| formula | space group | system | theory | remark | result | experimental value |
|---|---|---|---|---|---|---|
| W2MoN3 | P-6m2 | neutral N vacancy (next to 6 W), 24-atom cell, from the pure elements | r2SCAN+rVV10 | doubtful: it includes the strain energy of another functional's geometry | formation energy E_f 0.56 eV | - |
| WMo | Imma | (001) surface, 9.0 Å film | GGA-PBEsol | - | WF 4.81 eV | - |
| hexagonal MoN (molybdenum mononitride) | P63/mmc | (11-20) surface plane, 5.7-Å-thick slab | GGA-PBEsol | - | mean density of states in a window of roughly ±0.2 eV centred on E_F 0.578 states/eV per atom | - |
| HfZrSi2 | Pmn21 | (100) surface, 5.6 Å film | GGA-PBEsol | - | specific surface energy 2.06 J/m² | - |
| Rb2PdTe2 | Immm | - | LDA | - | ΔE_f -0.82 eV per atom | - |
| monoclinic ordered Al0.5In0.5GaZnO4 | C2/m | - | r2SCAN+D4 | - | ΔE_f -2.18 eV per atom | - |
| body-centered cubic tantalum | - | (001) surface plane, 13.3-Å-thick slab | GGA-PBE | - | WF 3.82 eV | work function 4.15 eV (single crystal, (001) face) |
| TaNbC2 | R-3m | neutral Ta-on-Nb antisite, 28-atom cell | r²SCAN | - | mean density of states in a window of roughly ±0.4 eV centred on E_F 0.319 states/eV per atom | - |
| orthorhombic PbS2Sn | Amm2 | - | r2SCAN+rVV10 | - | computed E_g 0.75 eV | PbS2Sn (Pnma): optical gap 1.05 eV |
| TaAsBr | R3m | - | PBE+D3(BJ) | - | mean density of states in a window of roughly ±0.2 eV centred on E_F 0.963 states/eV per atom; avg. Fermi velocity v_F 2.088 10⁵ m/s | - |
| orthorhombic CaSiSr | Pnma | (001) surface plane, 9.0-Å-thick slab | GGA-PBEsol | - | IP 2.51 eV | - |
| orthorhombic ordered Sn0.5Ge0.25Si0.25 | Pmm2 | As substitutional on Sn (next to 2 Ge and 2 Sn), with 12.5% arsenic | GGA-PBEsol | - | mean density of states in a window of roughly ±0.4 eV centred on E_F 0.181 states/eV per atom | - |
| rhombohedral C2CrNb | R-3m | neutral missing C atom, supercell size: 28 atoms | r2SCAN+rVV10 | - | mean density of states in a window of roughly ±0.4 eV centred on E_F 0.385 states/eV per atom; spin polarization P close to the Fermi level 28.38 %; total spin magnetic moment of the cell 13.49 μB; max. atomic spin moment m_s 2.299 μB | - |
| tetragonal C3HfTa2 | I4/mmm | Mn substitutional on Hf, 1 out of 5 | r²SCAN | - | lattice parameter a 3.174 angstrom; unit-cell edge length c 13.45 angstrom; average distance from the dopant site to its 6 nearest neighbors 2.216 angstrom; relative change in mean atomic volume -1.929 % | - |
| rhombohedral AgCu3O2 | R-3m | neutral H interstitial, supercell size: 24 atoms | r²SCAN | - | computed widest band gap in the vicinity of the Fermi level 0.743 eV; computed energy gap between occupied and unoccupied states 0.000 eV | - |
| NiMn | R-3m | - | PET-OMat-S (machine-learned potential) | - | volume per atom 10.7 A^3/atom | NiMn (P4/mmm): volume 11.89 Å³/atom (diffraction) |